Computed values

calcium magnesium fluoride CaMgF4, (001)-oriented film, slab thickness of about 8 Å, surface indexed in the ordered cell
functional: r2SCAN
ionisation energy: 7.92 eV

intermetallic Co2Pt(1 0 0) slab (C2/m), 7.7 Å thick layer
functional: HSEsol
near-Fermi-level density of states (DOS, window half-width ≈ 0.2 eV): 0.239 states/eV per atom
spin polarisation of the electronic states near the Fermi level: -7.96 %
maximum local spin moment: 2.332 μB

potassium copper hydride KCuH2 (I-42d), magnesium dopant on a copper site, 1 in every 8 substituted
functional: LDA
remark: doubtful
total magnetic moment per cell: 0.011 μB
maximum local spin moment: 0.000 μB

Cs2ZnSbH (P21/m)
functional: r2SCAN
E_form: -0.45 eV/atom

Y3Ge2Si2 (C2/m)
functional: r2SCAN
cell volume per atom: 21.2 A^3/atom

Nb3ON2 (P4/mmm)
functional: r2SCAN
remark: doubtful: the cell and its end members may not have kept one structure
enthalpy of mixing ΔH_mix from the Pm-3m end members NbO and NbN: -95.18 meV/atom

CoB2O4 (cobalt metaborate) (C2/c), antimony dopant on a cobalt site, with 12.5% antimony
functional: r2SCAN
remark: not the ground state
total magnetic moment per cell: 20 μB
maximum local spin moment: 2.658 μB

intermetallic IrCo4Al5(1 0 0) slab (Cmmm), 8.1 Å thick layer
functional: PBEsol
near-Fermi-level density of states (DOS, window half-width ≈ 0.2 eV): 0.708 states/eV per atom

hexagonal pentatitanium trisilicide
functional: r2SCAN
unit cell dimension a: 7.450 angstrom
unit-cell parameter c: 5.112 angstrom
experimental value: a = 7.465, c = 5.162 Å (Mn5Si3 type (D8_8), exact alloy composition not known)

magnesium copper phosphide MgCuP (F-43m), (1 1 0) surface plane, 10.2 Å thick layer
functional: N12-SX
EA: 2.83 eV

Ba6IrO2 (C2/m), Ca substituting for Ba (next to 3 O), 1 in 18
functional: PBEsol
substitutional energy: -0.07 eV

A15 triniobium aluminide
functional: SevenNet-l3i5 (machine-learned potential)
E_form: -0.20 eV/atom
experimental value: formation enthalpy = -77 kJ/mol (powder, 298 K, Knudsen effusion vapour pressure)

BaSrNCl (R3m), neutral O interstitial, 28-atom cell
functional: PBEsol
calculated widest band gap in the vicinity of the Fermi level: 1.379 eV
calculated electronic gap between occupied and empty levels: 1.379 eV

α-titanium (P6_3/mmc)
functional: r2SCAN
unit cell dimension a: 2.935 angstrom
unit-cell parameter c: 4.638 angstrom
experimental value: a = 2.95, c = 4.67 Å (hcp)

intermetallic LaPdCuGa(11-20) slab (R3m), 8.7 Å thick layer
functional: HSE06
near-Fermi-level density of states (DOS, window half-width ≈ 0.2 eV): 0.518 states/eV per atom

hafnium molybdenum oxide HfMoO4 (I4_1/amd), (1 1 0) surface plane, 7.0 Å thick layer
functional: N12
ionisation energy: 3.50 eV

SnSTe (R3m), neutral sulfur monovacancy (site 2 of 2), supercell size: 24 atoms
functional: r2SCAN
mean outward displacement of first-shell atoms from the defect site: 0.076 angstrom
largest host-atom relaxation distance: 0.697 angstrom

yttrium niobium silicide YNbSi (I4/mmm)
functional: PET-OMat-S (machine-learned potential)
E_form: -0.63 eV/atom

monoclinic arsenic telluride, vanadium dopant on an arsenic site (6-fold site), 1 in every 12 substituted
functional: HSE06
remark: doubtful: it includes the strain energy of another functional's geometry
substitutional energy: -2.02 eV

Cd4ZnSe2Te3 (C2), antimony dopant on a tellurium site (site 3 of 3), 1 in every 9 substituted
functional: r2SCAN
remark: doubtful: the moment doesn't fit the electron count, so bands are partly filled on this k-mesh
total magnetic moment per cell: 0.751 μB
maximum local spin moment: 0.171 μB

NiO (nickel oxide) (R-3m), scandium dopant on a nickel site, 1 in every 14 substituted
functional: r2SCAN
remark: doubtful: the moment doesn't fit the electron count, so bands are partly filled on this k-mesh
calculated widest band gap in the vicinity of the Fermi level: 2.265 eV
calculated electronic gap between occupied and empty levels: 0.000 eV
experimental value: undoped NiO (R-3m): band gap = 4.0 eV (powder, O K-edge x-ray emission and absorption)

BaPbAlBiO6 (F-43m)
functional: BLYP+D3(BJ)
cell volume per atom: 13.8 A^3/atom

SnGe8Si3 (Pm), neutral silicon monovacancy (site 3 of 3), supercell size: 24 atoms
functional: r2SCAN
mean outward displacement of first-shell atoms from the defect site: -0.028 angstrom
largest host-atom relaxation distance: 0.441 angstrom

TiSnS3Se, 2D sheet
functional: HISS
remark: doubtful
ionisation energy: 7.00 eV